According to HSE, Sr2TiSnO6 (#123) has a calculated Eg^dir of 3.844 eV.
Measurements on BaN2 (C2/c) find a volume of 18.37 Å³/atom (295 K, diffraction). At the PET-OMAD-S (machine-learned potential) level, BaN2 (#139) shows a volume of 17.9 Å3/atom.
According to PBE+D3(BJ), ReMoS2Te2 (P3m1) (+0.8% biaxial strain in the (0001) plane) has a volume of 20.1 Å3/atom.
According to r²SCAN, In2Al2N3Sb (#156) (-3% (0001) biaxial strain) has a near-Fermi-level density of states (DOS, window half-width ≈ 0.2 eV) of 0.110 states/eV per atom.
At the GGA-PBE level, MnFe3Co2Ni2 (Fmmm) (+2% biaxial strain in the (001) plane, other dimensions held) shows a near-Fermi-level density of states (DOS, window half-width ≈ 0.2 eV) of 0.990 states/eV per atom, a spin polarisation of the electronic states near the Fermi level of -66.78 %, a highest spin moment of any atom of 3.181 μ_B and an avg. in-plane stress (+ = tension) of 7.546 GPa.
Measurements on SiO2 (C2221) find a = 5.034, b = 8.755, c = 8.212 Å (diffraction, on the paper's own axes). Measurements on unstrained SiO2 (α-tridymite, C2221) find a density of 2.26 g/cm³. According to GGA-PBEsol, orthorhombic tridymite (SiO2) (#20) (+1% (001) biaxial strain) has a lattice parameter along the a axis of 5.051 Å, a b of 8.964 Å, a unit-cell parameter c of 8.325 Å, a volumetric mass density of 2.117 g/cc, a mean NN distance of 1.615 Å and a shortest bond length from O to its first coordination sphere of 1.610 Å.
According to MACE-MPA-0 (machine-learned potential), NiMn (#187) has a ΔHf of 0.06 eV atom⁻¹.
According to GGA-PBE, ordered AlAs0.5P0.5 (#115) has an ε(0) of 10.9.
According to GGA-PBEsol, In3AlGa2P6 (#157) (-1% (0001) biaxial strain) has a lowest zone-centre optic mode frequency (negative when imaginary) of 61.77 1/cm.
According to rev-vdW-DF2, ordered Sn0.25Ge0.75Se (#6) has a calculated E_gap of 0.57 eV.
At the GGA-PBEsol level, BaFe2ZrO6 (#146) shows a ΔHf of -2.24 eV atom⁻¹.
According to GFN1-xTB (tight binding), Ga2AlAs3 (#156) (+0.8% (0001) biaxial strain) (remark: without LO-TO splitting) has a top zone-centre optical mode of 325 1/cm.